First-principles data

compound, space group, system, functional, V/N [Å³/atom], experiment
GeHfO7Sr3, #107, -, r2SCAN, 13.5, -
Zr2HfTaC2N2, C2/m, -, r2SCAN, 12.0, -
AsGa4N2P, #156, "P3m1 ordered phase, 20% dissimilar pairs", r2SCAN, 16.1, -
AgBr5ClCs2Sn, #107, -, HSE06, 34.4, -
As2Mg2O8Sr, #148, -, SevenNet-0 (machine-learned potential), 12.9, -
ilmenite-type zinc tin trioxide, #148, uniaxially strained by -0.5% along [0001], rigid-ion Morse (force field), 11.2, -
γ-nickel(II) orthosilicate, -, uniaxially strained by -1.5% along [111], PBEsol, 9.2, "unstrained Ni2SiO4 (Fd-3m): volume = 9.30 Å³/atom (293 K, diffraction)"
CSi4, Imm2, -, PBEsol, 15.4, -
GeSi8Sn, #44, uniaxially strained by +1% along [001], SCAN+rVV10, 21.5, -
ST12 germanium, -, -, r2SCAN+rVV10, 20.7, volume = 20.45 Å³/atom (diffraction)
RbAs4N3O6, P6/mmm, -, r2SCAN+D3(BJ), 16.2, -
trinickel aluminide (Ni3Al), #139, -, PBEsol, 10.9, -
Y8Fe2InGa5, I4/mmm, -, r2SCAN, 22.8, -
CdMgSe3Zn, #186, under 3 GPa, r2SCAN, 24.7, -
SnTi3, #221, -, WC, 17.6, -
AuO7ScV2, #5, -, PET-OMat-S+D3(BJ) (machine-learned potential), 14.0, -
Br2Cl4CsMnNa, #119, -, PBEsol, 27.3, -
Hg3MgTe4, #115, -, vdW-DF-cx, 34.1, -
C5Hf4W, #160, -, PBEsol, 14.8, -
Al4CuIrPt2, #65, -, PBEsol, 13.8, -
magnesium metasilicate post-perovskite, #63, under biaxial strain of -2% in the (001) plane, HSE06, 7.8, unstrained MgSiO3 (Pbca): volume = 10.41 Å³/atom (diffraction)
PdSnTeSe3, P21, +1% uniaxial strain along [010], r2SCAN, 26.8, -
zircon-type bismuth orthovanadate, -, under biaxial strain of -1.6% in the (100) plane, MACE-MPA-0 (machine-learned potential), 14.5, unstrained BiVO4 (I41/amd): volume = 14.63 Å³/atom (diffraction)
As3PRh4Ta4, #6, -, HSE06, 14.9, -